Calculated properties

InAlCl6 in C2 was studied in r²SCAN+rVV10, where its formation energy equals -1.63 eV per atom.
Within DFT (r2SCAN), ordered Pd2Al1.5Ga1.5 in No. 6 (Pm ordered phase, 50% dissimilar pairs) is found to have a volume per atom of 16.0 Å^3/atom.
Pb2FeLiO6 in No. 87 was studied in DFT (PBEsol), where its formation energy equals -1.21 eV per atom.
As measured, C5H6N2O4 (P-1) has a volume of 9.88 Å³/atom (293 K, diffraction). C5H6N2O4 in No. 2 was studied in r²SCAN+D3(BJ), where its volume per atom equals 9.2 Å^3/atom.
BaZnHgGa2 in Imm2 was studied in r²SCAN+SOC, where its formation energy equals -0.42 eV per atom.
Within PET-OMat-S (machine-learned potential), Ta3Co5 in Cmmm (-3.6% uniaxial strain along [010]) is found to have a volume per atom of 13.1 Å^3/atom.
Within MACE-MPA-0 (machine-learned potential), SnSc2O in No. 194 is found to have an incompressibility of 93 GPa.
Measurements on Sr2IrO4 (layered perovskite (Ruddlesden-Popper n=1), I41/acd) find a highest zone-centre phonon of 693 cm⁻¹ (single crystal, 50 K, Raman scattering). distrontium iridium tetroxide in No. 10 was studied in SevenNet-0 (machine-learned potential) (remark: without LO-TO splitting), where its maximum zone-center phonon frequency (no LO-TO splitting) equals 511 cm-1.
Within DFT (PBEsol), LaLuSbBi in R3m is found to have a formation energy of -1.02 eV per atom.
C12H6Se6 in No. 15 (at a pressure of 4 GPa) was studied in HSE06+D3(BJ) (remark: doubtful: the cell isn't fully relaxed), where its calculated minimum direct band gap equals 1.449 eV.
Within HSE06@PBE, ordered InSe0.5S0.5 in No. 160 is found to have a calculated energy gap of 1.23 eV.
Within DFT (r2SCAN), PbBa2S3 in No. 164 (P3m1 ordered phase, 17% dissimilar pairs) is found to have an energy measured from that of the P-3m1 ordering with an unlike-pair fraction of 33% of 0.499 meV atom⁻¹.
Ni2Ag7 in No. 69 was studied in EAM (force field), where its volume per atom equals 16.0 Å^3/atom.
Within PET-OMat-S (machine-learned potential), InAg2Sc3 in No. 123 is found to have a volume per atom of 21.1 Å^3/atom.
Cu3Mo2 in No. 129 was studied in DFT (PBEsol), where its RI at 193 nm equals 1.000.
Cu2ScLuO2Se2 in No. 99 was studied in SevenNet-0+D3(BJ) (machine-learned potential), where its C44 equals 19.38 GPa, its Poisson's ratio (Hill) equals 0.368, its polycrystalline longitudinal elastic wave velocity vl equals 4.540 km s⁻¹, its transverse elastic wave velocity in the polycrystal equals 2.075 km s⁻¹ and its ΘD (elastic) equals 284.1 K.
In the lab, Fe6HfGe6 (P6/mmm) shows an ordered moment of 1.9 μB (for Fe, at a low temperature, by neutron diffraction, on a powder). Fe6HfGe6 in No. 191 was studied in SCAN, where its mean density of states in a window of roughly ±0.4 eV centred on EF equals 0.508 states/eV per atom, its spin polarization near EF equals -13.46 % and its highest spin moment of any atom equals 2.318 Bohr magnetons.
Within HSE06+D3, C24H18N6 in P-1 (+2.4% biaxial strain in the (010) plane) is found to have a calculated minimum direct band gap of 0.604 eV.
SnGaLaCa in No. 38 was studied in DFT (r2SCAN), where its formation energy equals -0.76 eV per atom.
VInCd2As4 in No. 82 was studied in DFT (PBEsol), where its formation energy equals 0.02 eV per atom.
Al4CoRu2 in No. 166 was studied in hybrid DFT (HSE06), where its volume per atom equals 14.0 Å^3/atom.
Within DFT (PBEsol), Cu3FeHf4 in No. 47 is found to have an a of 3.114 Å, a b of 4.531 Å, a unit cell dimension c of 9.017 Å, a calculated density of 12.54 g/cm3, an average distance from each atom to its closest neighbor of 2.699 Å and a shortest Cu–neighbor distance in the first coordination shell of 2.715 Å.
Within DFT (r2SCAN), In2Cu3SnSb3 in Cm is found to have a mean density of states in a window of roughly ±0.2 eV centred on EF of 0.442 states/eV per atom.
Within DFT (PBEsol), SnCoIrMn in No. 216 (uniaxial [110] strain of +1%) is found to have a calculated density of 12.34 g/cm3, an average distance from each atom to its closest neighbor of 2.638 Å, a shortest Mn–neighbor distance in the first coordination shell of 2.636 Å, a maximum first-shell Mn–neighbour separation r_max of 2.660 Å and a strain averaged over the two transverse directions of -0.339 %.